{"formula": "bismuth indium selenide BiInSe3", "sg": "Pnma", "xc": "BLYP", "calculated smallest direct gap [eV]": 1.474}
{"formula": "α-UO3(10-10) slab", "sg": "P-3m1", "case": "13.0 Å thin film", "measured": "bulk UO3 (P21): band gap 2.17 eV (experimental value quoted from Idriss)", "xc": "r2SCAN", "calculated smallest direct gap [eV]": 1.980}
{"formula": "In5NP4(11-20) slab", "sg": "R3m", "case": "4.0 Å thin film", "xc": "HSE06", "calculated smallest direct gap [eV]": 2.498}
{"formula": "CdClI", "sg": "P21/m", "case": "freestanding sheet, layer number N = 1", "xc": "HISS", "calculated smallest direct gap [eV]": 4.419}
{"formula": "Sb3AsSe6", "sg": "P21/m", "case": "freestanding sheet, layer number N = 1", "xc": "r2SCAN+D3(BJ)", "calculated smallest direct gap [eV]": 0.888}
{"formula": "RhSbO4", "sg": "I41md", "case": "(100) surface, 9.8 Å film", "xc": "HSE06", "remark": "doubtful", "calculated smallest direct gap [eV]": 0.650}
{"formula": "MgAl2Se4", "sg": "R-3m", "xc": "HSE06+D3", "calculated smallest direct gap [eV]": 2.154, "hole mass (harmonic mean over directions) [m_e]": 0.780}
{"formula": "calcium lead sulfide CaPb4S5", "sg": "Immm", "case": "(1 0 0) surface, 8.3 Å thin film", "xc": "HSE06", "calculated smallest direct gap [eV]": 2.360}
{"formula": "aluminum selenide Al2Se3", "sg": "P3m1", "case": "freestanding sheet, layer number N = 1", "measured": "bulk Al2Se3 (defect wurtzite, P63mc): band gap 3.1 eV (300 K)", "xc": "HLE17", "calculated smallest direct gap [eV]": 2.535}
{"formula": "K2NaNbSe4", "sg": "I-42m", "case": "(100) surface, 12.0 Å film", "xc": "HSE06", "calculated smallest direct gap [eV]": 2.466}
{"formula": "Al2SrGe2O8(10-11) slab", "sg": "P-3", "case": "11.9 Å thin film", "xc": "PBEsol", "calculated smallest direct gap [eV]": 2.045}
{"formula": "MgBaPF(1 0 0) slab", "sg": "P4/nmm", "case": "8.6 Å thin film", "xc": "vdW-DF-C09", "calculated smallest direct gap [eV]": 1.796}
{"formula": "lithium gold sulfide LiAuS2", "sg": "C2/m", "case": "(1 0 0) surface, 13.4 Å thin film", "xc": "HSE06", "calculated smallest direct gap [eV]": 2.013}
{"formula": "Ti-Pd-Ga-Bi compound Ti2Pd2GaBi", "sg": "I-42d", "case": "(1 1 0) surface, 8.6 Å thin film", "xc": "HSE06", "calculated smallest direct gap [eV]": 0.382}
{"formula": "rubidium silver cobalt chloride Rb2AgCoCl6", "sg": "P-3m1", "case": "(10-10) surface, 11.8 Å thin film", "xc": "N12-SX", "calculated smallest direct gap [eV]": 2.796}
{"formula": "RbSbO2(0 0 1) slab", "sg": "C2/c", "case": "9.3 Å thin film", "xc": "HSE12s+SOC", "calculated smallest direct gap [eV]": 3.397}
{"formula": "ordered Mg0.25Cd0.5Zn0.25S(11-20) slab", "sg": "R3m", "case": "6.0 Å thin film", "xc": "PBEsol", "calculated smallest direct gap [eV]": 2.193}
{"formula": "barium scandium gold selenide BaScAuSe3", "sg": "P21/m", "case": "(0 1 0) surface, 8.1 Å thin film", "xc": "HISS", "calculated smallest direct gap [eV]": 2.842}
{"formula": "ordered InSe0.5S0.5", "sg": "Pmn21", "xc": "HSE12", "calculated smallest direct gap [eV]": 2.608, "hole mass (harmonic mean over directions) [m_e]": 0.649}
{"formula": "cesium palladium telluride CsPdTe", "sg": "C2/m", "case": "(0 1 0) surface, 4.6 Å thin film", "xc": "HSE06", "calculated smallest direct gap [eV]": 1.062}
{"formula": "calcium titanium tungsten oxide CaTi2WO8", "sg": "C2/m", "case": "(1 0 0) surface, 10.5 Å thin film", "xc": "HSE06", "calculated smallest direct gap [eV]": 3.370}
{"formula": "imiterite (HgAg2S2)", "sg": "P21/c", "case": "(1 0 0) surface, 11.6 Å thin film", "xc": "HSE06", "calculated smallest direct gap [eV]": 1.738}
{"formula": "Cd5S2Te3", "sg": "Imm2", "case": "(100) surface, 6.6 Å film", "xc": "HSE06", "calculated smallest direct gap [eV]": 2.413}
{"formula": "sodium gallium oxide NaGaO2", "sg": "Pna21", "case": "(0 1 0) surface, 7.2 Å thin film", "xc": "HSE06", "calculated smallest direct gap [eV]": 4.076}
{"formula": "ordered InP0.5Sb0.5", "sg": "C2", "xc": "r2SCAN", "calculated smallest direct gap [eV]": 0.289}
{"formula": "LaS2", "sg": "Pnma", "case": "(100) surface, 12.1 Å film", "xc": "HISS", "calculated smallest direct gap [eV]": 2.170}
{"formula": "SnRbCl2I", "sg": "P21/m", "xc": "HSE06", "calculated smallest direct gap [eV]": 2.655}
{"formula": "ordered LiTe0.5S1.5(0 0 1) slab", "sg": "P21/c", "case": "11.5 Å thin film", "measured": "bulk LiTe0.5S1.5 (P21/c): optical gap 1.95 eV (at an unstated temperature, from the optical absorption spectrum)", "xc": "HSE06", "calculated smallest direct gap [eV]": 1.803}
{"formula": "Ga3Al2As3Sb2", "sg": "Cm", "case": "(010) surface, 8.3 Å film", "xc": "HSE06", "calculated smallest direct gap [eV]": 1.659}
{"formula": "scandium silver fluoride ScAgF4", "sg": "P21/c", "case": "(0 1 0) surface, 10.3 Å thin film", "xc": "HISS", "calculated smallest direct gap [eV]": 5.215}
{"formula": "InAlS2", "sg": "Ima2", "case": "(010) surface, 4.5 Å film", "xc": "mBEEF", "calculated smallest direct gap [eV]": 2.373}
{"formula": "Al2SiTe(1 1 0) slab", "sg": "I-42d", "case": "18.9 Å thin film", "xc": "HSE06", "calculated smallest direct gap [eV]": 1.441}